{"formula": "MnFe₂CoNi₂(1 1 0)", "sg": "P4/mmm", "case": "3.4 Å film", "xc": "SOGGA", "work function φ [eV]": 4.63}
{"formula": "MgCdZn₂Te₄(112̄0)", "sg": "R3m", "case": "4.4 Å film", "xc": "DFT-PBEsol", "ionisation energy [eV]": 5.53}
{"formula": "Nb₈W", "sg": "I4/mmm", "xc": "DFT-r2SCAN", "unit cell dimension a [angstrom]": 9.873, "c [angstrom]": 3.276, "mass per unit volume [g/cm^3]": 9.643, "average nearest-neighbor distance ⟨dNN⟩ [angstrom]": 2.822, "minimum interatomic distance [angstrom]": 2.804}
{"formula": "pseudobrookite Sc₂TiO₅(0 1 0)", "case": "10.2 Å film", "xc": "DFT-PBEsol", "ionisation energy [eV]": 6.85}
{"formula": "TaRh₃", "case": "(111)-oriented film, about 11 Å thick, with Zn for the outermost Rh", "xc": "DFT-PBEsol", "work function φ [eV]": 4.69}
{"formula": "NaInP", "sg": "C2/m", "case": "neutral vacant Na site, 36-atom cell, from the pure elements", "xc": "DFT-PBEsol", "formation energy [eV]": 1.38}
{"formula": "Ga₃Al₂As₂Sb₃", "sg": "I4̄m2", "xc": "DFT-HSE06", "computed largest eigenvalue gap in the neighborhood of the Fermi level [eV]": 0.881, "computed electronic gap between occupied and empty levels [eV]": 0.881}
{"formula": "V₂PdAuS₄", "sg": "P3̄m1", "xc": "DFT-r2SCAN", "near-Fermi-level density of states (DOS, window half-width ≈ 0.4 eV) [states/eV per atom]": 0.406}
{"formula": "CaRhSb2", "sg": "R3m", "case": "(11-20) surface, 8.5 Å film", "xc": "r2SCAN+rVV10", "electron affinity [eV]": 3.90}
{"formula": "HfZr₅S₂Se₁₀", "sg": "P1", "xc": "vdW-DF-cx", "remark": "doubtful: it includes the strain energy of another functional's geometry", "formation energy [eV/atom]": -1.49}
{"formula": "VCo₃", "sg": "Pm3̄m", "xc": "SevenNet-l3i5 (machine-learned potential)", "cell volume per atom [Å^3/atom]": 10.9, "observed": "VCo3 (P6/mmm): volume = 11.21 Å³/atom (diffraction)"}
{"formula": "K₃CrH₆", "sg": "Fm3̄m", "case": "neutral Cr interstitial, 40-atom cell, from the pure elements", "xc": "AM05", "remark": "doubtful: it includes the strain energy of another functional's geometry", "formation energy [eV]": 3.90}
{"formula": "Ga₅AlP₂As₄", "sg": "P3m1", "case": "neutral vacant P site (site 1 of 2), 36-atom cell, from the pure elements", "xc": "DFT-r2SCAN", "formation energy [eV]": 3.87}
{"formula": "2H-VSe₂", "case": "free-standing 2D crystal, 3 layers", "xc": "DFT (LDA)", "remark": "doubtful", "work function φ [eV]": 5.78, "observed": "VSe2 (P-3m1): work function = 5 eV (film, 1 layer, 300 K, synchrotron photoemission)"}
{"formula": "TaWS₄", "sg": "Pmmn", "case": "free-standing 2D crystal, 2 layers", "xc": "r2SCAN+D3(BJ)+SOC", "near-Fermi-level density of states (DOS, window half-width ≈ 0.2 eV) [states/eV per atom]": 0.373}
{"formula": "La2ZnPtO6", "sg": "P21/c", "case": "(010) surface, 5.7 Å film", "xc": "DFT-r2SCAN", "surface energy σ [J/m2]": 1.50}
{"formula": "Ti₂Si(101̄0)", "sg": "P6̄2m", "case": "11.8 Å film", "xc": "DFT (LDA)", "work function φ [eV]": 3.96}
{"formula": "Sn₂GeSi₁₁", "sg": "Cm", "xc": "DFT (LDA)", "computed electronic gap between occupied and empty levels [eV]": 0.000}
{"formula": "HfRe₂", "sg": "P6₃/mmc", "xc": "PET-MAD-S 1.6 (machine-learned potential)", "cell volume per atom [Å^3/atom]": 17.0}
{"formula": "Sc2Pt10SbAs", "sg": "I4/mmm", "xc": "DFT-HSE06", "computed Eg [eV]": 0.00}
{"formula": "ScInS₂(112̄0)", "sg": "P6₃/mmc", "case": "7.3 Å film", "xc": "DFT-HSE06", "computed Eg [eV]": 2.07}
{"formula": "Ba₂AgSbO₆", "sg": "I4/m", "xc": "MS0", "remark": "doubtful: it includes the strain energy of another functional's geometry", "formation energy [eV/atom]": -1.91}
{"formula": "CaMg₄Rh", "sg": "Pmma", "xc": "HSEsol", "near-Fermi-level density of states (DOS, window half-width ≈ 0.4 eV) [states/eV per atom]": 0.442}
{"formula": "AgCo₄MnTe₂Se₆", "sg": "R3m", "xc": "DFT-r2SCAN", "near-Fermi-level density of states (DOS, window half-width ≈ 0.4 eV) [states/eV per atom]": 0.322, "spin polarization around the Fermi energy [%]": 24.17, "maximum local spin moment [Bohr magnetons]": 4.084, "ΔE_mix vs. F4̄3m AgCo₄MnSe₈ and F4̄3m AgCo₄MnTe₈ [meV atom⁻¹]": 13.44}